First-principles data

SiGe (space group P-6m2) by hybrid DFT (HSE06) => lattice parameter a 3.918 Å, unit-cell parameter c 12.86 Å, density ρ 3.913 g cm⁻³, average nearest-neighbor distance 2.391 Å, shortest Ge–neighbor distance in the first coordination shell 2.399 Å, longest center-to-vertex distance in the Ge coordination polyhedron 2.476 Å
hexagonal-diamond Ge (space group P6_3/mmc, no. 194), +2% uniaxial strain along [1-100] by DFT (r2SCAN) => lattice parameter a 4.051 Å, unit-cell parameter c 6.587 Å, density ρ 5.215 g cm⁻³, average nearest-neighbor distance 2.461 Å, shortest Ge–neighbor distance in the first coordination shell 2.461 Å, longest center-to-vertex distance in the Ge coordination polyhedron 2.477 Å [measured: Ge (P63/mmc): a = 3.986, c = 6.577 Å (nanostructure, synchrotron X-ray diffraction); unstrained Ge (phase not stated): density = 5.33 g/cm³ (77 K)]